DFT results

crystal; symmetry; system; method; result; expt.
pyrite-type PtN2; -; +1% axial strain in the [001] direction; DFT-HSE06; "computed smallest direct gap 2.788 eV; energy relative to the unstrained cell 2.306 meV/atom; uniaxial stress, positive in tension 8.005 GPa"; -
SrPbGeSe4; Ama2; -; rMGGAC; computed smallest direct gap 2.324 eV; -
KAsS3; Immm; -; mBJ; computed smallest direct gap 2.364 eV; -
C4H4GaI3N2; P-1, triclinic; -; GLLB-SC; computed smallest direct gap 3.772 eV; -
SbNS2F6; C2/m; at 1 GPa; B3LYP; computed smallest direct gap 3.915 eV; -
cesium rubidium thallium iodide Cs2RbTl3I6; C2/m, monoclinic; -; DFT-PBEsol; computed smallest direct gap 2.878 eV; -
Mo3Se4Te2; P3m1, trigonal; -; r²SCAN+D3(BJ); computed smallest direct gap 0.672 eV; -
Cd3MgS3Te; P3m1, trigonal; at 4 GPa; TPSSh; computed smallest direct gap 1.030 eV; -
cesium sodium rhodium fluoride Cs2NaRhF6; Fm-3m, cubic; -; DD-r²SCANH; "computed smallest direct gap 7.477 eV; median energy of the optical transitions 18.90 eV"; -
CTe2; P42/mnm; -; r²SCAN+D3(BJ); computed smallest direct gap 1.666 eV; -
C6H3I3; P212121; at 4.5 GPa; DSH; computed smallest direct gap 4.156 eV; -
Sr2Ge3Se8; C2/m; at 4 GPa; HSEsol; computed smallest direct gap 0.393 eV; -
C4H9NO4Se; Pc, monoclinic; +1.6% equibiaxial strain in (001); r²SCAN+D3(BJ); computed smallest direct gap 4.340 eV; -
lanthanum yttrium lutetium oxide La3YLu2O9; P3m1, trigonal; -; DFT-HSE06; computed smallest direct gap 5.489 eV; -
Zn3Al2S5Se; R3; +3% biaxial strain in the (0001) plane; DFT (LDA); computed smallest direct gap 1.873 eV; -
C4H12P10S8; P-1; at 2 GPa; HSE06+D3(BJ); computed smallest direct gap 1.014 eV; -
InGaSSe; R3m; -1.6% biaxial strain in the (0001) plane; DFT (LDA); computed smallest direct gap 0.755 eV; -
C10H4N4S4; P21/c; -; HSE03; computed smallest direct gap 2.055 eV; optical gap 2.61 eV (powder, diffuse reflectance)
Mg4Sn3GeAs8; P1, triclinic; +1% axial strain in the [001] direction; LC-ωPBE; computed smallest direct gap 5.805 eV; -
Li4Pb2S5O; Cm, monoclinic; in the Li4Ge2S5O lattice; DFT-HSE06; "computed smallest direct gap 1.376 eV; hole mass (harmonic mean over directions) 0.816 m_e"; -
MgCdGe2P3As; P1; -; DFT-HSE06; "computed smallest direct gap 1.941 eV; median energy of the optical transitions 4.692 eV"; -
copper calcium aluminum selenide CuCaAlSe3; Cm, monoclinic; -; DFT-HSE06; computed smallest direct gap 1.821 eV; -
ordered Cs0.75Rb0.25Br; Im-3m, cubic; -; HSE06@PBE; computed smallest direct gap 5.462 eV; -
C2H8ClNOSn; P-1, triclinic; -; evGW0@PBEsol; computed smallest direct gap 6.193 eV; -